[r2SCAN+U] Li2CuVO4 (Pmn21): bulk modulus = 86 GPa
[r2SCAN meta-GGA] BaCdOS (I-4m2): bulk modulus = 63 GPa
[r2SCAN+rVV10] YCuAu2 (Pmmn): bulk modulus = 111 GPa
[DFT (PBEsol)] TiVAs2 (P21/m): bulk modulus = 131 GPa
[r2SCAN meta-GGA] KBa3CrTiRu2O12 (Cmme): bulk modulus = 173 GPa
[r2SCAN meta-GGA] Mo2Re2H3 (Pbam): bulk modulus = 321 GPa
[r2SCAN+U] Li3MnO4 (P-43m): bulk modulus = 74 GPa
[r2SCAN meta-GGA] Li2Sc2TiGa2H4 (I4/mmm): bulk modulus = 59 GPa
[r2SCAN+U] LuCu2O4 (I41/a): bulk modulus = 182 GPa
[r2SCAN meta-GGA] BaSrRuNbO6 (P63/mmc): bulk modulus = 164 GPa
[r2SCAN+U] Li10Ni7Co3O20 (C2/m): bulk modulus = 139 GPa
[r2SCAN+rVV10] Pt3CuGe4 (Pm): bulk modulus = 145 GPa
[r2SCAN+rVV10] Li2PmTl (Fm-3m): bulk modulus = 46 GPa
[r2SCAN+rVV10] NaCdInBi2 (P2/m): bulk modulus = 33 GPa
[r2SCAN meta-GGA] LaCuO2 (P4/mmm): bulk modulus = 149 GPa; vs expt.: LaCuO2 (delafossite, R-3m): bulk modulus 154 GPa (powder, 298 K, 3rd-order Birch-Murnaghan fit, high-pressure XRD)
[r2SCAN+U] Mn3WO6 (Ia-3): bulk modulus = 144 GPa
[r2SCAN meta-GGA] LiCu5Al6Te12 (C2): bulk modulus = 51 GPa
[r2SCAN meta-GGA] K2CaSc2Te5 (R3m): bulk modulus = 32 GPa
[r2SCAN+U] BaMnO2 (Pnma): bulk modulus = 70 GPa
[r2SCAN meta-GGA] TlTe2 (R-3m): bulk modulus = 20 GPa
[r2SCAN+U] Cr2SbO6 (P42/mnm): bulk modulus = 232 GPa
[r2SCAN meta-GGA] InGa3N4 (Pmn21): bulk modulus = 180 GPa
[r2SCAN+rVV10] MgHg4Zn3S8 (P-4): bulk modulus = 69 GPa
[r2SCAN meta-GGA] Mn3Fe4Co (I4/mmm): bulk modulus = 147 GPa
[r2SCAN+U] Fe12V5O26(PO4) (C2): bulk modulus = 129 GPa
[r2SCAN+U+rVV10] FeIn2GaO6 (Pmma): bulk modulus = 197 GPa
[r2SCAN+rVV10] Li5MgSbTe2 (P-3m1): bulk modulus = 31 GPa
[r2SCAN+rVV10] RhPtInSb (Pmma): bulk modulus = 150 GPa
[r2SCAN meta-GGA] vanadium(IV) oxide(M1), NSP calculation: bulk modulus = 213 GPa; vs expt.: VO2 (monoclinic M1, P21/c): bulk modulus 194 GPa (single crystal, 300 K, single-crystal XRD equation of state)
[r2SCAN meta-GGA] TiCrSn4 (P6222): bulk modulus = 69 GPa
[r2SCAN+U] CrTa2O6 (P21/c): bulk modulus = 171 GPa
[r2SCAN+rVV10] MnP-type ruthenium monophosphide: bulk modulus = 216 GPa